Calculated properties

## Ga3B4P7 (space group I-4m2)
LDA results
calculated lowest direct band-gap energy E_dir: 0.355 eV

## zinc blende gallium nitride (space group F-43m, no. 216), +1.5% shear deformation between [110] and [001]
GGA-PBEsol results
low-frequency dielectric constant: 10.5
measured: unstrained GaN (zincblende, F-43m): static permittivity 9.4 (300 K)

## lithium tetraselenophosphate (space group P-43m, no. 215), using the Li3PS4 cell parameters
r²SCAN results
calculated lowest direct band-gap energy E_dir: 2.241 eV

## BaSrAuZn (space group R3m)
GGA-PBEsol results
C13: 9.45 GPa
C33: 19.97 GPa
C44: 5.72 GPa
direction-averaged ω_p: 3.540 eV
intraband plasma energy for polarisation parallel to the basal plane: 3.709 eV
Drude plasma frequency for light polarized along c: 3.176 eV

## KAsS2 (space group P-3m1)
LDA results
electron band mass: 0.20 m0

## ordered K0.75Rb0.25SrBi (space group I4mm, no. 107)
GGA-PBEsol results
formation energy from the elements: -0.67 eV per atom

## intermetallic VAu4 (space group C2/m, no. 12)
r²SCAN results
net magnetic moment μ: 0.00 μB/atom
measured: VAu4 (I4/m): saturation moment per atom 0.2 μB (approximate, one of several experimental values)

## intermetallic TaMnRh2 (space group P4/mmm, no. 123)
GGA-PBEsol results
unit-cell edge length a: 3.863 Å
c lattice constant: 3.725 Å
ρ_calc: 13.20 g/cm3
avg. NN distance r_NN: 2.683 Å
mean interatomic distance between rhodium and its 12 nearest neighbouring atoms: 2.699 Å

## HfW3Se7Te (space group P3m1, no. 156)
r²SCAN+rVV10 results
mean density of states in a window of roughly ±0.4 eV centred on E_F: 0.133 states/eV per atom

## C49 hafnium disilicide, biaxially strained by +1.5% in the (010) plane
r²SCAN results
unit-cell edge length a: 3.711 Å
unit cell dimension b: 14.42 Å
c lattice constant: 3.697 Å
ρ_calc: 7.882 g/cm3
avg. NN distance r_NN: 2.584 Å
shortest Hf–neighbor distance in the first coordination shell: 2.721 Å
measured: HfSi2 (Cmcm): a = 3.672, b = 14.57, c = 3.641 Å (diffraction, on the paper's own axes); unstrained HfSi2 (Cmcm): density 7.98 g/cm³ (theoretical density)

## ordered HfPtZn0.5Hg0.5 (space group C2/m, no. 12), biaxially strained by +0.8% in the (001) plane
r²SCAN results
unit-cell edge length a: 9.000 Å
unit cell dimension b: 4.449 Å
c lattice constant: 5.423 Å
ρ_calc: 15.54 g/cm3
avg. NN distance r_NN: 2.725 Å
shortest Zn–neighbor distance in the first coordination shell: 2.710 Å

## Ga3P2As (space group I-4m2), -3% biaxial strain in the (001) plane
GGA-PBEsol results
ΔE vs. the undeformed cell: 17.40 meV/atom
mean in-plane stress (negative in compression): -4.400 GPa

## cesium silver thallium chloride CsAg2TlCl4 (space group P2/m, no. 10), using the CsK2TlCl4 cell parameters
HSE results
calculated lowest direct band-gap energy E_dir: 3.946 eV

## gold cadmium gallium telluride AuCd2GaTe4 (space group I-42m, no. 121)
GGA-PBEsol results
lowest optical-branch frequency at the BZ center (negative for an imaginary mode): 26.30 cm-1

## zinc hexafluorozirconate (space group R-3, no. 148), uniaxial strain ε = +0.8% along [0001]
r²SCAN results
low-frequency dielectric constant: 6.8

## ordered Mg0.75Cd0.25O (space group Pmm2, no. 25)
PET-OMat-S (machine-learned potential) results
lowest optical-branch frequency at the BZ center (negative for an imaginary mode): 77.76 cm-1
average lattice thermal conductivity at 300 K: 7.245 W/m·K
average lattice thermal conductivity of the isotopically pure crystal at 300 K: 7.353 W/m·K

## Sn6STe5 (space group P-3m1, no. 164)
HISS+SOC results
calculated E_g: 0.00 eV

## lithium strontium copper fluoride LiSrCuF6 (space group P312, no. 149)
HISS results
calculated E_g: 5.14 eV

## orthorhombic Ag3Sn, uniaxial strain ε = +1.5% along [010]
r²SCAN results
lowest optical-branch frequency at the BZ center (negative for an imaginary mode): 62.15 cm-1

## Y2AsTe (space group R3m, no. 160)
GGA-PBEsol results
formation energy from the elements: -1.53 eV per atom

## cadmium cyanamide (space group I-42d, no. 122), biaxially strained by +0.75% in the (100) plane
HSE results
calculated E_g: 3.78 eV

## niobium telluride Nb2Te (space group P4/nmm, no. 129)
r²SCAN+D3(BJ) results
remark: without LO-TO splitting
highest Γ-point phonon frequency: 242 cm-1

## diiron silicide (space group P-3m1, no. 164), biaxially strained by +1% in the (0001) plane
HISS results
mean density of states in a window of roughly ±0.2 eV centred on E_F: 0.202 states/eV per atom
electron spin polarization in an energy window around E_F: -14.74 %
largest single-site spin moment (m_max): 3.157 Bohr magnetons

## cesium indium iodide CsInI2 (space group R-3m, no. 166)
mBEEF results
formation energy from the elements: -1.20 eV per atom

## rhombohedral indium monoselenide
MACE-MPA-0+D3(BJ) (machine-learned potential) results
V/N: 30.2 Å3/atom

## strontium oxide (space group P63/mmc, no. 194)
LDA results
lowest optical-branch frequency at the BZ center (negative for an imaginary mode): 125.3 cm-1

## ZrTa2TiSi2 (space group Cm)
HSE results
calculated E_g: 0.00 eV

## In2GaAlP4 (space group Cm)
GGA-PBEsol results
lowest optical-branch frequency at the BZ center (negative for an imaginary mode): 60.43 cm-1

## InGa2B2As5 (space group R3m, no. 160), at a pressure of 1.5 GPa
r²SCAN results
lowest optical-branch frequency at the BZ center (negative for an imaginary mode): 37.17 cm-1

## strontium iron carbide SrFe2C2 (space group I4/mmm, no. 139)
WC results
calculated E_g: 0.00 eV

## MgY2B6 (space group P6/mmm)
GGA-PBEsol results
bulk resistivity at room temperature: 36.1 μΩ-cm

## antimony phosphate (space group Cmcm, no. 63)
r²SCAN+rVV10 results
formation energy from the elements: -2.01 eV per atom